Task: estimate the LDA result for Co3Ni5 (P4/mmm).
Answer: formation energy -0.01 eV per atom

Q: What does r2SCAN give for RuIrNi2Al4 (Pmm2)?
A: The maximum distance from Ir to its first-shell neighbors is 3.001 Å.

Task: estimate the r2SCAN result for monoclinic AgCuS2 (No. 14).
Answer: reflectance (589 nm) 47.22 %, real part of the complex refractive index at 589 nm 2.054, extinction coefficient κ (λ = 589 nm) 2.498, real part of the complex refractive index at 193 nm 2.035 and extinction coefficient κ (λ = 193 nm) 1.776

When C12H30I4N2 (C2/m) at ambient pressure is measured, the volume is 11.72 Å³/atom (295 K, diffraction).
Task: estimate the WC result for monoclinic C12H30I4N2 (No. 12) (under 6 GPa pressure).
Answer: V/N 8.4 Å3/atom

Q: What does r2SCAN give for tetragonal In3P2As (No. 119)?
A: The V/N is 26.6 Å3/atom.

Task: estimate the vdW-DF-C09 result for hexagonal LuIrAl (No. 189).
Answer: D(E) averaged from about 0.2 eV below to about 0.2 eV above EF 0.600 states/eV per atom

Task: estimate the HSE06 result for monoclinic ordered Mg0.5Cd0.25Hg0.25Se0.25Te0.75 (No. 6).
Answer: calculated bandgap 1.76 eV

Q: What does PET-MAD-S 1.6+D3(BJ) (machine-learned potential) give for triclinic C7H10N2O2 (No. 2) (under 6 GPa pressure) (remark: without LO-TO splitting)?
A: The maximum zone-center phonon frequency (no LO-TO splitting) is 3277 cm^-1.

Q: What does HSE06+D3 give for monoclinic HfS3 (No. 11) (uniaxially strained by +3% along [100])?
A: The V/N is 21.0 Å3/atom.

Task: estimate the r²SCAN+rVV10 result for trigonal Co7Ni2 (No. 162).
Answer: D(E) averaged from about 0.2 eV below to about 0.2 eV above EF 0.886 states/eV per atom, spin polarization near EF -70.90 % and max. atomic spin moment ms 2.003 μ_B

In experiments on C10H6O6 (C2/c) at ambient pressure, the volume is 10.47 Å³/atom (296 K, diffraction).
Task: estimate the rVV10 result for monoclinic C10H6O6 (No. 15) (under 1.5 GPa pressure).
Answer: V/N 9.1 Å3/atom

Task: estimate the r2SCAN result for monoclinic Co6NiPd (No. 6) (Pm-ordered, unlike-pair fraction 56%).
Answer: total magnetic moment per atom 1.50 μB/atom

Task: estimate the r2SCAN result for tetragonal Cu4Ag (No. 87).
Answer: V/N 12.7 Å3/atom

Q: What does PBEsol give for trigonal CuZnO2 (No. 156) (uniaxially strained by +1% along [1-100])?
A: The V/N is 11.5 Å3/atom.

Task: estimate the PBEsol+DMFT result for hexagonal FeO (No. 194).
Answer: calculated bandgap 1.82 eV

Task: estimate the r2SCAN result for tetragonal Ag2Ir5 (No. 139).
Answer: V/N 15.0 Å3/atom

Task: estimate the PET-OMAD-S (machine-learned potential) result for hexagonal ordered SrAgP0.5Sb0.5 (No. 187) ((10-10) biaxial strain, ε = +3%).
Answer: strain energy 12.91 meV/atom and mean in-plane normal stress in the tension-positive convention 2.625 GPa

Task: estimate the SevenNet-l3i5 (machine-learned potential) result for NbWNi2Rh2 (Imm2) (remark: without LO-TO splitting).
Answer: maximum zone-center phonon frequency (no LO-TO splitting) 387 cm^-1

Q: What does r²SCAN+rVV10 give for hexagonal VGa2 (No. 180)?
A: The D(E) averaged from about 0.2 eV below to about 0.2 eV above EF is 0.748 states/eV per atom.

Task: estimate the PBEsol result for orthorhombic Lu2ZnGe2 (No. 71) (fixed Lu2ZnSi2 cell).
Answer: D(E) averaged from about 0.2 eV below to about 0.2 eV above EF 0.589 states/eV per atom, GH 64.91 GPa, VRH Young's modulus 163.4 GPa, isotropic Poisson ratio (VRH) 0.258, polycrystalline longitudinal elastic wave velocity vl 4.426 km/s and polycrystalline transverse sound velocity 2.527 km/s

Q: What does PBEsol give for orthorhombic ordered FeCo2Si1.5Ge0.5 (No. 25)?
A: The V/N is 11.7 Å3/atom.

Task: estimate the PBEsol result for Mn4C (Pm-3m) (remark: doubtful; without LO-TO splitting).
Answer: maximum zone-center phonon frequency (no LO-TO splitting) 792 cm^-1

Q: What does rVV10 give for C8H6N2S6 (P21/c)?
A: The electron effective mass m* is 0.65 m₀.

Q: What does DSH give for tetragonal Pb2CdS3 (No. 139)?
A: The calculated bandgap is 0.92 eV.

Q: What does r2SCAN give for monoclinic ordered In0.5Al0.5Se (No. 8)?
A: The GH is 13.77 GPa, the VRH Young's modulus is 33.71 GPa, the isotropic Poisson ratio (VRH) is 0.225, the polycrystalline longitudinal elastic wave velocity vl is 2.934 km/s and the polycrystalline transverse sound velocity is 1.749 km/s.

Q: What does PBEsol give for LaPdSn2 (Pnma) (remark: doubtful)?
A: The D(E) averaged from about 0.4 eV below to about 0.4 eV above EF is 0.478 states/eV per atom.

Q: What does HISS give for GaIn3AlN5 (R3m)?
A: The calculated bandgap is 1.97 eV.

Task: estimate the HSE06+D3(BJ) result for monoclinic ordered PtS1.25Te0.75 (No. 6) (sheared by +3% between the [100] and [010] axes).
Answer: D(E) averaged from about 0.4 eV below to about 0.4 eV above EF 0.140 states/eV per atom

Q: What does HSE06 give for tetragonal Cs3Ag2I (No. 123) (uniaxially strained by +1.5% along [100])?
A: The calculated minimum direct band gap is 1.292 eV, the strain energy is 0.496 meV/atom and the uniaxial tensile stress (negative in compression) is 0.213 GPa.

Q: What does PBEsol give for rhombohedral Ti2CoPtSi2 (No. 160) (fixed Ti2CoNiSi2 cell)?
A: The C33 is 313.0 GPa, the C44 is 46.02 GPa, the isotropic Poisson ratio (VRH) is 0.403, the polycrystalline longitudinal elastic wave velocity vl is 6.111 km/s, the polycrystalline transverse sound velocity is 2.459 km/s and the θD^el is 341.6 K.

Task: estimate the GAM result for trigonal Ga2AlAs2Sb (No. 156).
Answer: C44 28.37 GPa, isotropic Poisson ratio (VRH) 0.218, Vickers hardness (empirical model) 5.017 GPa, polycrystalline longitudinal elastic wave velocity vl 4.514 km/s, polycrystalline transverse sound velocity 2.711 km/s and θD^el 298.2 K

Task: estimate the MS2 result for ZnGa2GeO6 (P-6m2) (remark: doubtful: it includes the strain energy of another functional's geometry).
Answer: formation energy -1.59 eV per atom